Relaxed structures from a DFT study of interstitial Mn in MoSe2 (P63/mmc)

They can include metastable forms and reference structures, such as a clean host or a free molecule. Learned potentials proposed many of the starting structures, and made any amorphous part.

A periodic cell (MnMo18Se36, net moment 7 μB), relaxed in DD-RSH-CAM with forces of up to 0.20 eV/Å left:
55
Lattice="9.916 0 0 4.958 8.5875 0 0 0 13.0926" pbc="T T T"
Mn 9.894 0.013 0.039
Se 1.72 0.975 1.742
Se 4.95 0.95 1.698
Se 3.323 3.814 1.723
Se 6.599 3.824 1.729
Se 9.92 3.824 1.728
Se 8.258 6.683 1.715
Se 11.568 6.68 1.727
Se 8.22 0.997 1.771
Se 4.957 6.646 1.77
Mo 3.341 1.916 3.374
Mo 6.502 1.923 3.383
Mo 9.991 1.895 3.37
Mo 4.951 4.75 3.377
Mo 8.252 4.792 3.354
Mo 11.586 4.76 3.356
Mo 6.626 7.638 3.37
Mo 9.894 7.631 3.353
Mo 13.205 7.625 3.373
Se 4.941 0.937 5.032
Se 1.688 0.957 5.021
Se 8.25 0.99 4.978
Se 3.31 3.82 5.01
Se 6.614 3.839 5.006
Se 9.915 3.826 4.981
Se 4.96 6.685 4.996
Se 8.262 6.678 4.995
Se 11.56 6.675 4.988
Se 3.324 1.914 8.093
Se 6.607 1.91 8.09
Se 9.913 1.903 8.079
Se 4.96 4.766 8.092
Se 8.259 4.767 8.072
Se 11.568 4.76 8.069
Se 6.608 7.626 8.079
Se 9.911 7.631 8.072
Se 13.211 7.622 8.082
Mo 4.973 0.941 9.729
Mo 8.256 0.95 9.714
Mo 1.67 0.954 9.711
Mo 3.307 3.83 9.73
Mo 6.618 3.821 9.73
Mo 9.916 3.839 9.698
Mo 4.958 6.673 9.719
Mo 8.279 6.667 9.703
Mo 11.541 6.659 9.706
Se 9.923 1.923 11.338
Se 6.631 7.625 11.341
Se 13.183 7.611 11.332
Se 3.313 1.906 11.36
Se 6.613 1.905 11.365
Se 4.96 4.766 11.367
Se 8.272 4.772 11.358
Se 11.553 4.764 11.363
Se 9.909 7.614 11.366

A periodic cell (MnMo18Se36, charge -1, net moment 2 μB), relaxed in DD-RSH-CAM with forces of up to 0.11 eV/Å left:
55
Lattice="9.916 0 0 4.958 8.5875 0 0 0 13.0926" pbc="T T T"
Mn 3.324 1.939 0.442
Se 5.118 0.845 1.7
Se 8.263 0.946 1.718
Se 6.61 3.813 1.737
Se 9.899 3.817 1.734
Se 3.299 4.05 1.668
Se 4.955 6.69 1.727
Se 8.256 6.659 1.733
Se 11.559 6.678 1.729
Se 1.557 0.894 1.785
Mo 3.413 1.986 3.322
Mo 6.633 1.902 3.374
Mo 9.823 1.917 3.39
Mo 4.965 4.788 3.373
Mo 8.252 4.762 3.366
Mo 11.534 4.794 3.373
Mo 6.587 7.544 3.396
Mo 9.912 7.574 3.381
Mo 13.202 7.626 3.368
Se 1.709 0.986 4.936
Se 4.955 0.938 4.991
Se 8.244 0.937 5.035
Se 3.298 3.834 4.999
Se 6.608 3.812 5.002
Se 9.909 3.826 5.01
Se 4.935 6.671 5.032
Se 8.268 6.655 5.022
Se 11.563 6.671 5.019
Se 3.305 1.871 8.116
Se 6.655 1.94 8.059
Se 9.859 1.934 8.05
Se 4.972 4.785 8.094
Se 8.265 4.765 8.12
Se 11.551 4.777 8.094
Se 6.613 7.614 8.099
Se 9.924 7.598 8.096
Se 13.222 7.643 8.129
Mo 5.103 0.939 9.699
Mo 1.506 0.965 9.699
Mo 8.264 0.994 9.749
Mo 6.612 3.813 9.748
Mo 9.92 3.8 9.746
Mo 3.307 3.866 9.701
Mo 4.965 6.68 9.748
Mo 8.276 6.664 9.747
Mo 11.572 6.672 9.747
Se 3.306 1.852 11.145
Se 6.622 1.923 11.412
Se 9.892 1.92 11.42
Se 4.946 4.768 11.376
Se 8.265 4.763 11.385
Se 11.575 4.76 11.377
Se 6.61 7.64 11.372
Se 9.927 7.625 11.378
Se 13.222 7.64 11.377

A periodic cell (MnMo18Se36, charge -2, net moment 1 μB), relaxed in DD-RSH-CAM with forces of up to 0.13 eV/Å left:
55
Lattice="9.916 0 0 4.958 8.5875 0 0 0 13.0926" pbc="T T T"
Mn 3.347 1.88 0.389
Se 9.905 3.821 1.73
Se 6.617 3.865 1.679
Se 3.32 3.961 1.744
Se 4.967 6.682 1.713
Se 8.235 6.651 1.694
Se 11.573 6.667 1.728
Se 1.552 0.888 1.768
Se 5.094 0.862 1.792
Se 8.249 0.961 1.753
Mo 3.292 1.97 3.335
Mo 9.888 1.932 3.382
Mo 6.641 2.054 3.378
Mo 5.011 4.805 3.373
Mo 8.237 4.775 3.36
Mo 11.543 4.779 3.374
Mo 9.858 7.478 3.383
Mo 6.605 7.555 3.38
Mo 13.24 7.592 3.363
Se 4.959 0.932 4.941
Se 8.242 0.946 4.995
Se 1.676 0.953 4.972
Se 3.32 3.831 4.988
Se 9.902 3.823 5.008
Se 8.229 6.645 5.045
Se 4.956 6.68 5.03
Se 11.584 6.668 5.013
Se 6.62 3.868 5.057
Se 3.338 1.897 8.13
Se 6.65 1.941 8.076
Se 9.859 1.93 8.053
Se 4.981 4.788 8.109
Se 8.268 4.77 8.116
Se 11.512 4.787 8.066
Se 6.621 7.628 8.111
Se 9.922 7.559 8.065
Se 13.214 7.633 8.136
Mo 5.121 0.838 9.694
Mo 1.517 0.985 9.696
Mo 8.266 0.982 9.749
Mo 9.909 3.807 9.749
Mo 3.242 3.942 9.696
Mo 4.966 6.688 9.749
Mo 8.297 6.661 9.749
Mo 11.544 6.654 9.748
Mo 6.642 3.829 9.751
Se 3.348 1.893 11.115
Se 6.618 1.919 11.398
Se 9.895 1.914 11.417
Se 4.948 4.773 11.366
Se 8.269 4.769 11.396
Se 11.543 4.768 11.404
Se 9.924 7.595 11.41
Se 13.213 7.632 11.372
Se 6.618 7.661 11.364

A periodic cell (MnMo18Se36, charge +3), relaxed in DD-RSH-CAM:
55
Lattice="9.916 0 0 4.958 8.5875 0 0 0 13.0926" pbc="T T T"
Mn 3.31 1.918 0.483
Se 1.58 0.913 1.707
Se 5.039 0.902 1.704
Se 8.263 0.957 1.675
Se 6.622 3.823 1.663
Se 9.908 3.827 1.661
Se 3.301 3.917 1.707
Se 4.962 6.678 1.673
Se 8.267 6.669 1.66
Se 11.568 6.68 1.664
Mo 3.303 1.905 3.283
Mo 6.622 1.923 3.308
Mo 9.895 1.924 3.306
Mo 4.981 4.773 3.308
Mo 8.258 4.768 3.295
Mo 11.534 4.78 3.31
Mo 6.615 7.605 3.306
Mo 9.908 7.6 3.31
Mo 13.216 7.627 3.305
Se 1.656 0.957 4.933
Se 4.955 0.952 4.935
Se 8.264 0.955 4.949
Se 3.303 3.819 4.931
Se 6.62 3.822 4.955
Se 9.905 3.824 4.957
Se 4.96 6.68 4.95
Se 8.262 6.668 4.958
Se 11.567 6.679 4.956
Se 6.629 1.912 8.147
Se 9.898 1.911 8.146
Se 4.972 4.781 8.146
Se 11.557 4.783 8.146
Se 6.604 7.614 8.145
Se 9.923 7.613 8.146
Se 3.308 1.908 8.156
Se 8.264 4.771 8.174
Se 13.22 7.63 8.168
Mo 1.613 0.932 9.766
Mo 5.009 0.929 9.769
Mo 8.267 0.962 9.801
Mo 6.606 3.815 9.803
Mo 9.93 3.815 9.801
Mo 3.308 3.873 9.769
Mo 4.967 6.678 9.8
Mo 8.267 6.694 9.801
Mo 11.568 6.678 9.803
Se 3.302 1.905 11.257
Se 6.615 1.9 11.431
Se 9.911 1.899 11.428
Se 4.954 4.777 11.433
Se 8.263 4.771 11.427
Se 11.567 4.777 11.437
Se 6.6 7.631 11.429
Se 9.921 7.628 11.435
Se 13.22 7.631 11.434

A periodic cell (MnMo18Se36, charge +3, net moment 4 μB), relaxed in DD-RSH-CAM with forces of up to 0.11 eV/Å left:
55
Lattice="9.916 0 0 4.958 8.5875 0 0 0 13.0926" pbc="T T T"
Mn 3.306 1.91 0.388
Se 1.541 0.889 1.814
Se 5.071 0.891 1.811
Se 8.263 0.96 1.783
Se 6.621 3.823 1.773
Se 9.908 3.822 1.77
Se 3.307 3.947 1.811
Se 4.963 6.675 1.782
Se 8.264 6.67 1.77
Se 11.564 6.677 1.774
Mo 3.3 1.904 3.393
Mo 6.63 1.926 3.43
Mo 9.888 1.925 3.43
Mo 4.984 4.777 3.43
Mo 8.262 4.77 3.408
Mo 11.535 4.78 3.427
Mo 6.611 7.599 3.43
Mo 9.909 7.599 3.427
Mo 13.214 7.627 3.42
Se 1.661 0.961 5.032
Se 4.951 0.96 5.029
Se 3.305 3.811 5.028
Se 8.262 0.953 5.058
Se 6.627 3.828 5.06
Se 9.905 3.827 5.06
Se 4.955 6.68 5.059
Se 8.265 6.668 5.06
Se 11.568 6.68 5.059
Se 3.305 1.907 8.044
Se 6.64 1.916 8.047
Se 9.885 1.911 8.048
Se 4.981 4.79 8.047
Se 11.545 4.79 8.045
Se 6.599 7.604 8.047
Se 9.922 7.602 8.045
Se 8.264 4.771 8.089
Se 13.218 7.63 8.088
Mo 1.603 0.926 9.638
Mo 5.019 0.924 9.638
Mo 3.309 3.886 9.638
Mo 8.267 0.965 9.701
Mo 6.606 3.814 9.695
Mo 9.933 3.812 9.694
Mo 4.97 6.677 9.701
Mo 8.268 6.699 9.694
Mo 11.561 6.675 9.699
Se 3.307 1.908 11.093
Se 6.604 1.899 11.329
Se 9.923 1.898 11.328
Se 4.949 4.768 11.329
Se 8.265 4.771 11.328
Se 11.576 4.769 11.332
Se 6.606 7.643 11.328
Se 9.919 7.64 11.332
Se 13.218 7.629 11.337

A periodic cell (MnMo18Se36, charge -3), relaxed in DD-RSH-CAM with forces of up to 0.10 eV/Å left:
55
Lattice="9.916 0 0 4.958 8.5875 0 0 0 13.0926" pbc="T T T"
Mn 3.281 1.911 0.58
Se 1.536 0.89 1.551
Se 5.049 0.913 1.575
Se 6.616 3.817 1.643
Se 9.914 3.818 1.639
Se 3.321 3.926 1.576
Se 8.261 6.672 1.647
Se 8.262 0.974 1.69
Se 4.972 6.669 1.687
Se 11.558 6.673 1.678
Mo 3.302 1.91 3.256
Mo 6.614 1.953 3.32
Mo 9.907 1.951 3.322
Mo 4.998 4.75 3.32
Mo 8.26 4.761 3.297
Mo 11.535 4.76 3.312
Mo 6.637 7.607 3.322
Mo 9.886 7.607 3.311
Mo 13.211 7.623 3.292
Se 1.679 0.973 4.918
Se 4.933 0.965 4.916
Se 8.266 0.953 4.941
Se 3.303 3.793 4.919
Se 4.963 6.681 4.937
Se 11.559 6.676 4.933
Se 6.627 3.822 4.966
Se 9.911 3.824 4.955
Se 8.265 6.67 4.95
Se 6.617 1.917 8.15
Se 9.901 1.912 8.145
Se 9.921 7.612 8.146
Se 3.31 1.908 8.175
Se 4.976 4.771 8.154
Se 8.272 4.775 8.182
Se 11.553 4.778 8.151
Se 6.604 7.622 8.15
Se 13.22 7.634 8.172
Mo 1.615 0.939 9.774
Mo 4.998 0.914 9.779
Mo 8.262 0.972 9.804
Mo 6.616 3.813 9.805
Mo 9.935 3.8 9.809
Mo 3.303 3.866 9.779
Mo 4.97 6.675 9.802
Mo 8.266 6.708 9.808
Mo 11.558 6.675 9.797
Se 3.303 1.901 11.428
Se 6.593 1.906 11.449
Se 4.953 4.76 11.445
Se 8.273 4.777 11.442
Se 13.221 7.634 11.441
Se 6.604 7.654 11.449
Se 9.931 1.895 11.456
Se 11.579 4.77 11.451
Se 9.923 7.637 11.455

A periodic cell (MnMo18Se36, charge -3), relaxed in DD-RSH-CAM with forces of up to 0.17 eV/Å left:
55
Lattice="9.916 0 0 4.958 8.5875 0 0 0 13.0926" pbc="T T T"
Mn 3.337 1.98 0.439
Se 5.139 0.853 1.677
Se 8.275 0.962 1.714
Se 6.634 3.797 1.677
Se 9.87 3.799 1.686
Se 3.284 4.059 1.718
Se 4.949 6.678 1.73
Se 8.254 6.656 1.731
Se 11.556 6.681 1.731
Se 1.564 0.899 1.778
Mo 3.41 1.945 3.318
Mo 6.653 1.928 3.364
Mo 9.842 1.946 3.38
Mo 5.072 4.741 3.365
Mo 8.248 4.733 3.356
Mo 11.4 4.779 3.378
Mo 6.589 7.548 3.387
Mo 9.909 7.592 3.37
Mo 13.2 7.665 3.357
Se 1.705 0.98 4.934
Se 3.282 3.853 4.947
Se 4.971 0.948 4.984
Se 8.258 0.952 5.024
Se 6.636 3.796 5.038
Se 9.866 3.801 5.045
Se 4.925 6.661 5.006
Se 8.266 6.652 5
Se 11.561 6.689 5.001
Se 3.308 1.945 8.143
Se 6.624 1.916 8.123
Se 9.921 1.915 8.122
Se 5.01 4.795 8.081
Se 8.264 4.772 8.118
Se 11.511 4.808 8.08
Se 6.604 7.569 8.054
Se 9.901 7.572 8.068
Se 13.218 7.626 8.14
Mo 1.62 0.805 9.709
Mo 5.015 0.824 9.707
Mo 3.303 4.024 9.71
Mo 8.273 0.952 9.756
Mo 6.632 3.85 9.759
Mo 9.911 3.857 9.758
Mo 4.989 6.671 9.756
Mo 8.251 6.677 9.754
Mo 11.532 6.673 9.754
Se 3.309 1.957 11.133
Se 6.6 1.897 11.369
Se 9.945 1.897 11.367
Se 4.981 4.783 11.412
Se 8.264 4.775 11.406
Se 11.538 4.797 11.412
Se 6.61 7.603 11.431
Se 9.899 7.604 11.416
Se 13.216 7.625 11.379

A periodic cell (MnMo18Se36, charge +3, net moment 4 μB), relaxed in DD-RSH-CAM:
55
Lattice="9.916 0 0 4.958 8.5875 0 0 0 13.0926" pbc="T T T"
Se 4.959 0.96 1.715
Se 3.308 3.82 1.714
Se 6.612 3.821 1.71
Se 9.917 3.828 1.718
Se 8.27 6.68 1.718
Se 11.566 6.681 1.718
Se 1.676 0.971 1.753
Se 8.24 0.975 1.75
Se 4.961 6.652 1.751
Mo 3.321 1.92 3.357
Mo 6.587 1.92 3.358
Mo 9.912 1.923 3.37
Mo 4.954 4.748 3.358
Mo 8.255 4.769 3.356
Mo 11.569 4.77 3.357
Mo 6.619 7.626 3.371
Mo 9.913 7.638 3.356
Mo 13.207 7.627 3.369
Se 1.662 0.965 4.984
Se 4.96 0.964 4.992
Se 8.256 0.965 4.985
Se 3.309 3.821 4.992
Se 6.609 3.82 4.992
Se 9.917 3.829 4.989
Se 4.959 6.674 4.986
Se 8.27 6.682 4.989
Se 11.567 6.684 4.989
Se 3.307 1.904 8.097
Se 6.604 1.905 8.097
Se 9.914 1.913 8.1
Se 4.957 4.759 8.097
Se 8.264 4.767 8.094
Se 11.564 4.767 8.094
Se 6.618 7.622 8.101
Se 9.914 7.623 8.094
Se 13.211 7.622 8.102
Mo 4.961 0.949 9.73
Mo 1.667 0.96 9.717
Mo 8.254 0.962 9.715
Mo 3.304 3.817 9.729
Mo 6.618 3.818 9.73
Mo 9.919 3.84 9.728
Mo 4.962 6.664 9.716
Mo 8.286 6.668 9.729
Mo 11.552 6.667 9.729
Se 9.913 1.935 11.335
Se 6.633 7.613 11.336
Se 13.197 7.616 11.333
Se 3.308 1.906 11.368
Se 6.603 1.907 11.368
Se 4.956 4.759 11.368
Se 8.261 4.767 11.376
Se 11.566 4.767 11.372
Se 9.915 7.627 11.371
Mn -0.001 0 13.09

A periodic cell (MnMo18Se36, charge -1, net moment 8 μB), relaxed in DD-RSH-CAM with forces of up to 0.15 eV/Å left:
55
Lattice="9.916 0 0 4.958 8.5875 0 0 0 13.0926" pbc="T T T"
Se 1.688 0.979 1.736
Se 4.961 0.96 1.696
Se 8.227 0.981 1.731
Se 3.32 3.823 1.706
Se 6.603 3.827 1.704
Se 9.913 3.825 1.689
Se 8.294 6.664 1.654
Se 11.543 6.662 1.669
Se 4.958 6.685 1.762
Mo 3.336 1.919 3.35
Mo 9.909 1.942 3.343
Mo 8.266 4.78 3.329
Mo 11.559 4.763 3.331
Mo 6.73 7.604 3.348
Mo 9.906 7.622 3.329
Mo 6.577 1.925 3.352
Mo 4.958 4.755 3.356
Mo 13.108 7.618 3.352
Se 4.963 6.719 4.947
Se 4.96 0.95 4.978
Se 1.656 0.964 4.967
Se 8.257 0.972 4.973
Se 3.307 3.827 4.981
Se 6.614 3.831 4.979
Se 9.912 3.825 4.973
Se 8.299 6.66 5.009
Se 11.533 6.658 4.998
Se 3.309 1.908 8.103
Se 6.567 1.925 8.087
Se 9.92 1.913 8.113
Se 4.954 4.722 8.085
Se 8.253 4.761 8.107
Se 11.576 4.772 8.108
Se 6.619 7.628 8.114
Se 9.923 7.633 8.11
Se 13.256 7.65 8.142
Mo 1.688 0.971 9.738
Mo 8.19 1.052 9.737
Mo 9.912 3.842 9.731
Mo 5.005 6.563 9.738
Mo 8.286 6.659 9.735
Mo 11.558 6.671 9.738
Mo 4.955 0.96 9.756
Mo 3.312 3.808 9.757
Mo 6.589 3.804 9.756
Se 6.645 7.612 11.35
Se 13.221 7.633 11.321
Se 3.303 1.903 11.403
Se 6.572 1.921 11.422
Se 9.921 1.94 11.357
Se 4.952 4.725 11.424
Se 8.259 4.762 11.384
Se 11.561 4.774 11.38
Se 9.921 7.62 11.383
Mn 4.954 8.578 13.091

A periodic cell (MnMo18Se36, net moment 3 μB), relaxed in DD-RSH-CAM with forces of up to 0.17 eV/Å left:
55
Lattice="9.916 0 0 4.958 8.5875 0 0 0 13.0926" pbc="T T T"
Mn 3.234 1.943 0.487
Se 1.468 0.841 1.704
Se 5.081 0.893 1.742
Se 8.258 0.95 1.716
Se 6.63 3.822 1.727
Se 9.906 3.823 1.717
Se 3.328 4.036 1.687
Se 4.965 6.677 1.732
Se 8.269 6.667 1.719
Se 11.567 6.682 1.724
Mo 3.293 1.913 3.325
Mo 6.659 1.925 3.376
Mo 9.854 1.924 3.371
Mo 5.01 4.79 3.384
Mo 8.268 4.772 3.36
Mo 11.536 4.785 3.363
Mo 6.617 7.57 3.384
Mo 9.912 7.583 3.376
Mo 13.211 7.632 3.364
Se 8.261 0.946 5.024
Se 1.663 0.958 4.969
Se 4.946 0.961 4.966
Se 3.312 3.807 4.975
Se 6.635 3.817 5.014
Se 9.915 3.823 5.003
Se 4.958 6.682 5.022
Se 8.278 6.665 5.018
Se 11.568 6.67 5.007
Se 3.308 1.907 8.091
Se 6.637 1.916 8.09
Se 9.891 1.912 8.092
Se 4.979 4.784 8.089
Se 8.268 4.772 8.128
Se 11.551 4.786 8.091
Se 6.604 7.612 8.089
Se 9.924 7.607 8.092
Se 13.219 7.63 8.128
Mo 1.606 0.93 9.701
Mo 5.017 0.926 9.703
Mo 3.311 3.877 9.703
Mo 8.267 6.697 9.749
Mo 8.265 0.964 9.754
Mo 6.609 3.815 9.75
Mo 9.932 3.809 9.75
Mo 4.969 6.676 9.751
Mo 11.563 6.674 9.754
Se 3.313 1.904 11.186
Se 6.606 1.903 11.388
Se 9.921 1.896 11.39
Se 4.951 4.767 11.386
Se 8.266 4.771 11.385
Se 11.577 4.769 11.389
Se 6.605 7.642 11.385
Se 9.92 7.635 11.388
Se 13.221 7.628 11.391

A periodic cell (MnMo18Se36, charge -2, net moment 1 μB), relaxed in HSE06 with forces of up to 0.18 eV/Å left:
55
Lattice="9.916 0 0 4.958 8.5875 0 0 0 13.0926" pbc="T T T"
Mn 3.355 1.889 0.409
Se 9.904 3.82 1.726
Se 6.616 3.862 1.676
Se 3.32 3.963 1.73
Se 8.236 6.648 1.69
Se 4.965 6.684 1.71
Se 11.57 6.668 1.726
Se 1.557 0.889 1.753
Se 5.093 0.861 1.772
Se 8.248 0.962 1.751
Mo 3.297 1.974 3.316
Mo 9.89 1.931 3.374
Mo 6.635 2.051 3.372
Mo 5.008 4.803 3.367
Mo 8.236 4.775 3.356
Mo 11.545 4.779 3.368
Mo 9.855 7.482 3.377
Mo 6.609 7.554 3.375
Mo 13.236 7.592 3.359
Se 4.953 0.934 4.931
Se 8.242 0.948 4.987
Se 1.683 0.955 4.959
Se 3.32 3.83 4.979
Se 9.903 3.821 5.002
Se 8.232 6.643 5.041
Se 4.956 6.68 5.022
Se 11.58 6.667 5.006
Se 6.618 3.865 5.051
Se 3.337 1.894 8.143
Se 6.649 1.94 8.082
Se 9.86 1.93 8.059
Se 4.978 4.784 8.117
Se 8.266 4.77 8.121
Se 11.516 4.784 8.074
Se 6.623 7.632 8.12
Se 9.924 7.564 8.072
Se 13.215 7.633 8.14
Mo 5.12 0.843 9.703
Mo 1.518 0.993 9.707
Mo 3.241 3.931 9.706
Mo 8.265 0.985 9.753
Mo 6.641 3.824 9.755
Mo 9.907 3.806 9.753
Mo 4.966 6.688 9.753
Mo 8.301 6.661 9.753
Mo 11.544 6.653 9.752
Se 3.345 1.889 11.152
Se 6.619 1.919 11.404
Se 9.892 1.916 11.423
Se 4.947 4.772 11.369
Se 8.267 4.769 11.398
Se 11.544 4.767 11.408
Se 9.926 7.597 11.412
Se 13.214 7.632 11.374
Se 6.619 7.661 11.365

A periodic cell (MnMo18Se36, charge +2, net moment 5 μB), relaxed in HSE06:
55
Lattice="9.916 0 0 4.958 8.5875 0 0 0 13.0926" pbc="T T T"
Mn 14.84 8.583 0.062
Se 4.924 0.973 1.743
Se 3.272 3.833 1.745
Se 6.577 3.833 1.74
Se 9.882 3.84 1.746
Se 8.235 6.694 1.745
Se 11.53 6.694 1.745
Se 1.641 0.986 1.776
Se 8.207 0.989 1.77
Se 4.927 6.663 1.775
Mo 3.283 1.934 3.383
Mo 6.554 1.934 3.382
Mo 9.875 1.938 3.393
Mo 4.918 4.763 3.384
Mo 8.22 4.785 3.381
Mo 11.532 4.786 3.381
Mo 6.583 7.642 3.393
Mo 13.172 7.644 3.39
Mo 9.876 7.653 3.381
Se 1.626 0.975 5.018
Se 4.925 0.974 5.024
Se 8.222 0.974 5.018
Se 3.273 3.831 5.025
Se 6.575 3.83 5.026
Se 9.881 3.839 5.022
Se 4.923 6.686 5.018
Se 8.234 6.693 5.021
Se 11.532 6.695 5.02
Se 3.286 1.924 8.195
Se 6.584 1.926 8.194
Se 9.895 1.932 8.197
Se 4.937 4.781 8.194
Se 8.243 4.786 8.191
Se 11.543 4.785 8.191
Se 6.597 7.643 8.198
Se 9.893 7.644 8.191
Se 13.192 7.643 8.199
Mo 1.647 0.976 9.825
Mo 4.942 0.965 9.834
Mo 8.236 0.978 9.823
Mo 3.287 3.834 9.834
Mo 6.598 3.834 9.835
Mo 9.899 3.851 9.833
Mo 4.943 6.681 9.824
Mo 8.265 6.683 9.833
Mo 11.533 6.683 9.832
Se 9.892 1.95 11.444
Se 6.614 7.633 11.444
Se 13.173 7.634 11.437
Se 3.288 1.925 11.47
Se 6.583 1.925 11.471
Se 4.936 4.779 11.471
Se 8.242 4.784 11.476
Se 11.545 4.784 11.471
Se 9.894 7.645 11.472

A periodic cell (MnMo18Se36, charge -2, net moment 1 μB), relaxed in DD-RSH-CAM:
55
Lattice="9.916 0 0 4.958 8.5875 0 0 0 13.0926" pbc="T T T"
Mn 3.282 1.892 0.47
Se 5.12 0.852 1.69
Se 8.266 0.951 1.726
Se 6.617 3.821 1.735
Se 9.902 3.854 1.687
Se 3.297 4.014 1.681
Se 8.292 6.646 1.689
Se 4.952 6.686 1.729
Se 11.559 6.675 1.711
Se 1.509 0.873 1.796
Mo 3.391 1.964 3.326
Mo 6.63 1.911 3.369
Mo 9.807 2.026 3.383
Mo 4.966 4.784 3.366
Mo 8.285 4.78 3.358
Mo 11.513 4.8 3.369
Mo 6.664 7.476 3.384
Mo 9.913 7.566 3.37
Mo 13.182 7.614 3.358
Se 1.668 0.962 4.913
Se 4.951 0.94 4.984
Se 8.25 0.939 5.018
Se 3.289 3.826 4.986
Se 6.616 3.82 4.992
Se 9.908 3.864 5.04
Se 8.303 6.644 5.042
Se 4.936 6.676 5.009
Se 11.562 6.675 5.015
Se 3.271 1.928 8.122
Se 6.63 1.909 8.096
Se 9.904 1.922 8.107
Se 5.008 4.786 8.069
Se 8.26 4.774 8.124
Se 11.543 4.799 8.102
Se 6.606 7.569 8.052
Se 9.914 7.617 8.1
Se 13.234 7.631 8.133
Mo 1.594 0.816 9.705
Mo 5 0.931 9.708
Mo 3.358 3.952 9.709
Mo 8.268 0.96 9.754
Mo 6.613 3.815 9.754
Mo 9.908 3.846 9.754
Mo 4.996 6.659 9.753
Mo 8.249 6.689 9.752
Mo 11.566 6.69 9.754
Se 3.26 1.933 11.161
Se 6.603 1.895 11.385
Se 9.928 1.904 11.376
Se 4.981 4.771 11.415
Se 8.259 4.775 11.393
Se 11.567 4.789 11.386
Se 6.609 7.6 11.428
Se 9.911 7.645 11.384
Se 13.235 7.629 11.384

A periodic cell (MnMo18Se36, charge +2, net moment 5 μB), relaxed in DD-RSH-CAM:
55
Lattice="9.916 0 0 4.958 8.5875 0 0 0 13.0926" pbc="T T T"
Se 4.938 0.948 1.632
Se 3.287 3.807 1.63
Se 6.589 3.807 1.626
Se 9.895 3.813 1.631
Se 8.247 6.668 1.631
Se 11.545 6.668 1.633
Se 1.658 0.961 1.67
Se 8.214 0.962 1.667
Se 4.937 6.633 1.672
Mo 3.297 1.903 3.272
Mo 6.565 1.904 3.274
Mo 9.887 1.906 3.283
Mo 4.931 4.728 3.276
Mo 8.232 4.752 3.269
Mo 11.544 4.752 3.269
Mo 6.595 7.608 3.284
Mo 9.888 7.62 3.268
Mo 13.182 7.61 3.284
Se 1.641 0.949 4.907
Se 4.938 0.946 4.913
Se 8.234 0.949 4.909
Se 3.285 3.805 4.915
Se 6.59 3.805 4.917
Se 9.895 3.812 4.909
Se 4.937 6.658 4.91
Se 8.248 6.666 4.91
Se 11.542 6.666 4.91
Se 3.277 1.889 8.06
Se 6.571 1.889 8.06
Se 9.882 1.896 8.059
Se 4.924 4.742 8.061
Se 8.23 4.747 8.053
Se 11.534 4.748 8.056
Se 6.586 7.605 8.061
Se 9.883 7.609 8.056
Se 13.179 7.605 8.063
Mo 1.637 0.946 9.685
Mo 4.931 0.935 9.701
Mo 8.224 0.947 9.685
Mo 3.276 3.802 9.701
Mo 6.587 3.803 9.701
Mo 9.888 3.824 9.695
Mo 4.932 6.649 9.687
Mo 8.257 6.649 9.695
Mo 11.523 6.651 9.697
Se 3.274 1.886 11.337
Se 6.572 1.887 11.338
Se 9.88 1.919 11.301
Se 4.924 4.742 11.339
Se 8.231 4.746 11.344
Se 11.533 4.747 11.34
Se 6.609 7.592 11.299
Se 9.882 7.606 11.338
Se 13.16 7.597 11.3
Mn 14.856 8.561 13.031
